GFN1-xTB (tight binding) run on CoNi4Si10 (Immm) finished: mean atomic volume = 14.6 Å³ per atom
GGA-PBEsol run on CrAlB₃ (Cm), -2% biaxial strain in the (001) plane finished: mean atomic volume = 8.7 Å³ per atom
PET-MAD-S 1.6 (machine-learned potential) run on ordered Hf₀.₅Zr₀.₅O₂ (P4̄m2), -0.75% biaxial strain in the (001) plane finished: mean atomic volume = 11.1 Å³ per atom
RPBE run on CsCl-type HfRu finished: mean atomic volume = 17.4 Å³ per atom; vs expt.: volume = 16.77 Å³/atom (diffraction)
GGA-PBE run on ZrMoS5 (Pm), at 2 GPa (remark: doubtful: the cell's symmetry or starting geometry may have kept it from a lower structure) finished: mean atomic volume = 23.1 Å³ per atom
revPBE run on ordered TiSi₀.₇₅Ge₀.₂₅ (P2/m), +2.4% biaxial strain in the (001) plane finished: mean atomic volume = 15.8 Å³ per atom
MACE-MPA-0 (machine-learned potential) run on β-Y₂Si₂O₇, -0.5% uniaxial strain along [001] finished: mean atomic volume = 13.4 Å³ per atom; vs expt.: unstrained Y2Si2O7 (C2/m): volume = 12.92 Å³/atom (280 K, diffraction)
GGA-PBE run on PdNiSi₂ (Pmc2₁) finished: mean atomic volume = 13.6 Å³ per atom
PBE+D3(BJ) run on Cu₂ZnCl₆ (C2/m) finished: mean atomic volume = 20.6 Å³ per atom
PET-OMAD-S (machine-learned potential) run on ordered Hg₀.₅Mg₀.₅S (Cm) finished: mean atomic volume = 23.9 Å³ per atom
MACE-MPA-0 (machine-learned potential) run on Na₂LiSbO₄ (P6̄m2), -0.5% biaxial strain in the (0001) plane finished: mean atomic volume = 13.3 Å³ per atom
EAM (force field) run on FePt (P6̄m2) finished: mean atomic volume = 12.4 Å³ per atom; vs expt.: FePt (P4/mmm): volume = 13.70 Å³/atom (diffraction)
GGA-PBE run on CoNi₂Cu (P4mm) finished: mean atomic volume = 11.1 Å³ per atom
r²SCAN run on PtGe (F4̄3m), at 4 GPa finished: mean atomic volume = 20.9 Å³ per atom; vs expt.: PtGe (Pnma) at ambient pressure: volume = 16.08 Å³/atom (diffraction)
PET-OMat-S (machine-learned potential) run on B1 GeC, -3% biaxial strain in the (001) plane finished: mean atomic volume = 10.2 Å³ per atom
GFN1-xTB (tight binding) run on SnSiGe2 (Pm) finished: mean atomic volume = 25.4 Å³ per atom
MACE-MPA-0 (machine-learned potential) run on AgInBr₂ (P3̄m1), +1.5% biaxial strain in the (0001) plane finished: mean atomic volume = 31.1 Å³ per atom
r²SCAN run on ordered Sn₀.₂₅Si₀.₇₅O₂ (Pmmm) finished: mean atomic volume = 8.9 Å³ per atom
GGA-PBEsol run on SnZrO₃ (Pm3̄m) finished: mean atomic volume = 14.0 Å³ per atom
r²SCAN run on half-Heusler ScPtSb (F4̄3m) finished: mean atomic volume = 21.4 Å³ per atom
GGA-PBEsol run on ordered Ga₁.₅Al₀.₅O₃ (Cm), +2% uniaxial strain along [010] finished: mean atomic volume = 10.3 Å³ per atom
PET-OMAD-S (machine-learned potential) run on Cs₂SrSnCl₆ (P4/mmm) finished: mean atomic volume = 34.5 Å³ per atom
DFT-LDA run on GeBiSb3Te7 (P3m1) finished: mean atomic volume = 30.7 Å³ per atom
GGA-PBEsol run on AuBO2 (P3m1) finished: mean atomic volume = 9.7 Å³ per atom